Simulation summary

PdCo (P3m1) (+2.4% [0001] uniaxial strain) was studied in EAM (force field), where its average volume per atom equals 13.3 Å^3/atom.
Within SevenNet-0 (machine-learned potential), Rb₂SeCl₃I₃ (R3m) (remark: doubtful: it relaxed to a cell whose proportions differ from the given one's by over 8%) is found to have an average volume per atom of 37.5 Å^3/atom.
Within PET-MAD-S 1.6 (machine-learned potential), Al₃GaN₄ (P3m1) (-0.5% biaxial strain parallel to (0001)) is found to have an average volume per atom of 10.6 Å^3/atom.
Within SevenNet-l3i5 (machine-learned potential), ZrPb₂GeO₆ (Amm2) is found to have an average volume per atom of 14.5 Å^3/atom.
Ti2W3 (Fmmm) was studied in PBEsol, where its average volume per atom equals 15.7 Å^3/atom.
GeGa₄Te₇ (P3̄m1) was studied in rev-vdW-DF2, where its average volume per atom equals 26.8 Å^3/atom.
Within PET-OMat-S (machine-learned potential), Pd₂PtWSi₄ (Pm) is found to have an average volume per atom of 15.1 Å^3/atom.
Within PBE, MoV₂TaO₆ (R3) (+0.5% [0001] uniaxial strain) is found to have an average volume per atom of 10.6 Å^3/atom.
Within PBE+U, Mo₂VCsO₈ (P3̄m1) (at a pressure of 8 GPa) is found to have an average volume per atom of 16.2 Å^3/atom. As measured, Mo2VCsO8 (P-3m1) at ambient pressure has a volume of 18.45 Å³/atom (diffraction).
Ga₃InSb₄ (Pmm2) was studied in PET-OMAD-S (machine-learned potential), where its average volume per atom equals 30.0 Å^3/atom.
Ga₂Co₃Fe₃ (R3̄m) was studied in PBE (remark: not the ground state; doubtful), where its average volume per atom equals 12.0 Å^3/atom.
Within PBE+D3(BJ), NbSeTe (P6̄m2) (ordered, space group P6̄m2, 30% unlike pairs) is found to have an average volume per atom of 23.0 Å^3/atom.
AlBN₂ (Amm2) was studied in PBE+D3(BJ), where its average volume per atom equals 10.4 Å^3/atom.
C15 Co₂Sc was studied in SevenNet-l3i5 (machine-learned potential), where its average volume per atom equals 13.6 Å^3/atom. When Co2Sc (Fd-3m) is measured, the volume is 13.63 Å³/atom (diffraction).
trigonal elemental selenium (+2.4% biaxial strain parallel to (112̄0)) was studied in PBE+D3(BJ), where its average volume per atom equals 25.0 Å^3/atom. In the lab, unstrained Se (P3121) shows a volume of 26.10 Å³/atom (diffraction).
Within PBE, ZnMgSe₂ (P3m1) (+1.5% [0001] uniaxial strain) is found to have an average volume per atom of 25.3 Å^3/atom.
Within PBE+D3(BJ), SiS2-type beryllium dibromide is found to have an average volume per atom of 26.5 Å^3/atom. When it is measured, the volume is 26.77 Å³/atom (diffraction).
Within PET-OMat-S (machine-learned potential), Co₃Fe (Pm3̄m) is found to have an average volume per atom of 11.1 Å^3/atom.
Within PBE, zirconium(IV) silicate (P2/c) is found to have an average volume per atom of 11.5 Å^3/atom. Experiment gives ZrSiO4 (I41/amd) a volume of 10.99 Å³/atom (diffraction).
WSiC2 (P-4m2) was studied in PBEsol, where its average volume per atom equals 11.7 Å^3/atom.
Within PBE, zinc-blende mercury(II) telluride is found to have an average volume per atom of 36.9 Å^3/atom. In experiments on it, the volume is 33.70 Å³/atom (diffraction).
ReZrS₃Te (P3m1) was studied in PBE+D3(BJ), where its average volume per atom equals 20.7 Å^3/atom.
In₄TeSeS₂ (P3m1) was studied in PET-OMat-S+D3(BJ) (machine-learned potential), where its average volume per atom equals 29.0 Å^3/atom.
Within MACE-MPA-0+D3(BJ) (machine-learned potential), Y₂LiNaS₄ (P1) (P1 ordered phase) is found to have an average volume per atom of 20.6 Å^3/atom.